Simulation summary

| Crystal | Symmetry | Case | Functional | Remark | Result | experiment |
|---|---|---|---|---|---|---|
| Ir2Ti2La | #69 | - | PET-OMat-S (machine-learned potential) | - | atomic volume 20.2 Å³/atom | - |
| HfPt3 | Pm-3m | on the lattice of TiPt3 | PBEsol | - | N(E) within ~0.2 eV of E_F 0.066 states/eV per atom; ħω_p (directional average) 2.291 eV; ρ_0λ averaged over transport directions 83.09 10⁻¹⁶ Ω m² | - |
| MnB2 | Cmmm | - | MACE-MPA-0 (machine-learned potential) | not the ground state; doubtful: it relaxed to a cell whose proportions differ from the given one's by over 8% | atomic volume 7.1 Å³/atom | MnB2 (P6/mmm): volume 7.93 Å³/atom (diffraction) |
| CaMn2As2 | P-3m1 | - | PBEsol+DMFT | not the ground state | max. long-lived d moment (PM state) 4.057 μB; maximum short-time (τ = 0) d-shell moment 4.136 μB | - |
| SnMoZr6 | #200 | - | MS1 | - | ΔE_f -0.13 eV atom⁻¹ | - |
| PdAu | #156 | - | r²SCAN | - | atomic volume 16.3 Å³/atom | - |
| AlNiPSe | #160 | - | HSE06 | doubtful: it relaxed to a cell whose proportions differ from the given one's by over 8% | ΔE_f -0.38 eV atom⁻¹ | - |
| Al5RhIr4 | #83 | - | PET-OMAD-S (machine-learned potential) | - | bulk modulus B 220 GPa | - |
| Rb2K3AgO2Te | Pmm2 | +2% biaxial strain in the (100) plane | HSE06 | - | theoretical E_gap 2.52 eV | - |
| Na2Al2OSe3 | C2 | - | HLE16 | - | mean electronic dielectric constant ε_∞ 3.536; direction-averaged n(0) 1.880 | - |
| AlP | #136 | - | r²SCAN | - | lowest q = 0 optical phonon frequency ν_opt (minus sign if imaginary) 50.63 1/cm | - |
| NbTiGeC | #186 | - | r²SCAN | - | phonon contribution to the basal-plane electrical resistivity at 300 K 22.92 micro-ohm cm; c-axis ρ_e-ph at 300 K 42.25 micro-ohm cm; electron-phonon mass enhancement parameter λ 0.558; mean free path of electrons at 300 K 4.633 nm | - |
| ZrN | #194 | - | SCAN | - | N(E) within ~0.2 eV of E_F 0.269 states/eV per atom; avg. Fermi velocity v_F 4.896 10⁵ m/s | - |
| LaPbSbO6 | P312 | - | BLYP | - | ΔE_f -1.85 eV atom⁻¹ | - |
| PtAlSn | F-43m | - | HSE06 | - | lowest q = 0 optical phonon frequency ν_opt (minus sign if imaginary) 167.0 1/cm | - |
| CaPdGa6 | P4/mmm | on the lattice of CaPdAl6 | r²SCAN | - | N(E) within ~0.2 eV of E_F 0.279 states/eV per atom | - |